Computed values

* antiperovskite AlY3C: r²SCAN+D3(BJ)-ATM computed VBM–CBM gap 0.0 eV
* NiAs-type TiSe [P63/mmc]: LDA D(E) averaged from about 0.4 eV below to about 0.4 eV above EF 0.593 states/eV per atom
* Co2AgSn [P4/mmm]: PBEsol D(E) averaged from about 0.4 eV below to about 0.4 eV above EF 1.118 states/eV per atom, degree of spin polarisation around EF -49.33 %, largest normal-mode wavenumber at the simulation cell's Brillouin-zone center 244.8 cm^-1, maximum local spin moment 0.640 μ_B, magnetocrystalline anisotropy energy density (positive for an easy axis) -1.565 MJ/m³, μ_orb of the most magnetic element 0.042 μ_B
* Re1 S1 Te1 [F-43m]: PBEsol volume 21 Å³ per atom [measured: volume = 21.19 Å³/atom (diffraction)]
* As1 In1 K1 [C2/m]: PBEsol volume 31 Å³ per atom
* alpha-TiAu: PBEsol D(E) averaged from about 0.4 eV below to about 0.4 eV above EF 0.587 states/eV per atom
* scandium monoselenide [P63/mmc]: r²SCAN E_f -1.8 eV per atom
* Mn4FeCoNi2 [Pmmm], 1 + 1 superlattice: PBEsol+DMFT max. long-lived d moment (PM state) 1.379 μ_B, max. d-shell μ_inst 2.421 μ_B, mass enhancement m*/m 2.539